DFT results

| Crystal | Symmetry | Functional | Result | experiment |
|---|---|---|---|---|
| tetragonal HoCo2Ge2 | #139 | DFT-r2SCAN | bulk elastic modulus 127 GPa | - |
| C20H18Fe3N4O18 | P-1 | r2SCAN+rVV10 | E_form -0.68 eV atom⁻¹ | - |
| hexagonal WMo2Te4Se2 | #187 | r2SCAN+rVV10 shifted to the HSE06 gap | zero-frequency electronic refractive index 3.72; ε_inf 13.8; index of refraction at 589 nm 4.47; birefringence Δn at long wavelengths 0.855; refractive-index anisotropy at 589 nm 1.290; optical absorption edge at 1 μm⁻¹ (direct transitions only) 1.49 eV | - |
| LiBi2PtO6 | P21/c | DFT-r2SCAN | net spin moment μS from a spin-orbit calculation 0.00 μB per formula unit | - |
| Sr2Pt3GaAl4 | P-4m2 | DFT-r2SCAN | CIELAB lightness L* 87; a* coordinate in CIELAB color space -2; CIELAB b* 7; chroma in the CIE L*a*b* colour space 7 | - |
| cubic V6IrPt | #200 | DFT-r2SCAN | principal EFG component Vzz at the V site -1.09 ×10²¹ V/m²; ηQ(V) 0.27; magnitude of CQ(V) 1.36 MHz; highest ν_NQR(V) 0.290 MHz; principal EFG component Vzz at the Ir site 0.00 ×10²¹ V/m²; principal EFG component Vzz at the Pt site 0.00 ×10²¹ V/m² | - |
| tetragonal Ca3Pd5Al2 | #127 | DFT-r2SCAN | cell volume per atom 19.4 Å^3/atom | - |
| hexagonal Lu3NiGa5 | #189 | DFT-r2SCAN | cell volume per atom 17.9 Å^3/atom | - |
| tetragonal Y6Sc2Zn | #136 | DFT-r2SCAN | nearest-neighbour bond length d(Y–Zn) 3.12 angstrom; nearest-neighbour bond length d(Y–Sc) 3.25 angstrom | - |
| ScHfCoCu | F-43m | r2SCAN with spin–orbit coupling | orbital magnetic moment of scandium with spins along the a axis -0.015 Bohr magnetons; orbital magnetic moment of cobalt with spins along the a axis 0.062 Bohr magnetons | - |
| tetragonal Ba2Rh3PdBi4 | #115 | r2SCAN+rVV10 | Re εr at 633 nm wavelength -3.5; ε2 at 633 nm 9.6 | - |
| hexagonal CaTaGe3 | #194 | DFT-r2SCAN | plasma frequency ωp 3.29 eV; Fermi-surface rms average of vF 6.01 ×10⁵ m/s; ρλ 28.5 ×10⁻¹⁶ Ω m²; minimum unscreened plasma frequency 2.99 eV; largest intraband plasma frequency 3.44 eV; resistivity–mean free path product along the best axis 27.2 ×10⁻¹⁶ Ω m² | - |
| orthorhombic NiRu3Al4 | #47 | DFT-r2SCAN | interband contribution to ε2 at 0.5 eV 55; interband contribution to ε2 at 0.75 eV 36; interband contribution to ε2 at 1 eV 16; interband contribution to ε2 at 1.25 eV 10; interband contribution to ε2 at 1.5 eV 10; interband contribution to ε2 at 2 eV 12 | - |
| tetragonal LaScRuGe2 | #119 | DFT-r2SCAN | principal EFG component Vzz at the La site -1.70 ×10²¹ V/m²; ηQ(La) 0.00; magnitude of CQ(La) 8.45 MHz; highest ν_NQR(La) 1.81 MHz; principal EFG component Vzz at the Sc site 1.38 ×10²¹ V/m²; ηQ(Sc) 0.00 | - |
| Cu5O2(SeO3)2Cl2 | P21/c | DFT-HSE06 | largest absolute integrated magnetization in any Cu atomic sphere 0.73 Bohr magnetons; largest absolute integrated magnetization in any O atomic sphere 0.20 Bohr magnetons | - |
| CaAl | Cmcm | DFT-r2SCAN | minimum Al–Al interatomic distance 2.70 angstrom; nearest-neighbour bond length d(Ca–Al) 3.22 angstrom | - |
| tetragonal La2MoO5 | #83 | r2SCAN+U | total magnetic moment per atom 0.00 μB per atom | - |
| orthorhombic Sr3ZnAl4 | #59 | DFT-r2SCAN | average net Bader charge per Sr atom 1.30 e; average net Bader charge per Zn atom -1.39 e; average net Bader charge per Al atom -0.63 e | - |
| hexagonal CaAuSb | #186 | DFT-r2SCAN | cell volume per atom 25.1 Å^3/atom | CaAuSb (P63/mmc): volume = 23.85 Å³/atom (diffraction) |
| rhombohedral Ni2Cu6Au | #166 | DFT-r2SCAN | average net Bader charge per Ni atom 0.00 e; average net Bader charge per Cu atom 0.10 e; average net Bader charge per Au atom -0.57 e | - |
| monoclinic Co2AsP | #11 | DFT-r2SCAN | log-log slope of magnetic moment versus volume 1.99; inverse volume compressibility 175 GPa | - |
| Eu2O3 | C2/m | DFT-r2SCAN | nearest-neighbour bond length d(Eu–O) 2.23 angstrom | - |
| Na7Al2Sb5 | P21/m | r2SCAN+rVV10 | electron m* (∥ b) 0.13 m₀; electron effective mass me* at 4° to [10−1] 0.79 m₀; electron effective mass me* at 8° to [101] 3.0 m₀ | - |
| monoclinic Ti4Cr2C3P3 | #15 | DFT-r2SCAN | nearest-neighbour bond length d(Cr–C) 2.08 angstrom; nearest-neighbour bond length d(Ti–C) 2.14 angstrom; nearest-neighbour bond length d(Cr–P) 2.45 angstrom | - |
| orthorhombic LaRh5Si2 | #71 | DFT-r2SCAN | worst-axis resistivity scaling figure of merit ρ0 × λ 19.0 ×10⁻¹⁶ Ω m² | - |
| Ca2CeCl8 | C2/m | DFT-HSE06 | calculated bandgap 2.25 eV | - |
| Rb5IBr4 | Immm | r2SCAN+rVV10 shifted to the HSE06 gap | zero-frequency electronic refractive index 1.63; ε_inf 2.64; index of refraction at 589 nm 1.65; birefringence Δn at long wavelengths 0.001; refractive-index anisotropy at 589 nm 0.002; Abbe number 35 | - |
| Y2Rh3IrP4 | P-4m2 | DFT-r2SCAN | ratio of absorption cross-section to particle volume for a small sphere suspended in water at wavelengths of 400 to 700 nm 14 μm²/μm³; ratio of absorption cross-section to particle volume for a small sphere suspended in water at wavelengths of 700 to 1350 nm 6.0 μm²/μm³ | - |
| monoclinic ScTaIr2 | #6 | DFT-r2SCAN | CIELAB lightness L* 78; a* coordinate in CIELAB color space 0.00; CIELAB b* 2; chroma in the CIE L*a*b* colour space 2 | - |
| tetragonal CaPdCuSi2 | #119 | DFT-r2SCAN | reflectance at 450 nm 36 %; reflectance at 550 nm 48 %; reflectance at 633 nm 62 %; reflectance at 650 nm 62 % | - |
| tetragonal CuAgZnAl | #99 | DFT-r2SCAN | 3d-projected electron count per Cu site in the occupied bands 9.8; occupied Cu 3d band centre relative to EF -4.08 eV; 4d-projected electron count per Ag site in the occupied bands 9.8; occupied Ag 4d band centre relative to EF -5.93 eV; 3d-projected electron count per Zn site in the occupied bands 10; occupied Zn 3d band centre relative to EF -8.04 eV | - |
| monoclinic Li3BiMnO6 | #5 | r2SCAN+U | mean Li Bader volume 3.2 Å^3; mean Bi Bader volume 12.7 Å^3; mean Mn Bader volume 6.7 Å^3; mean O Bader volume 14.9 Å^3 | - |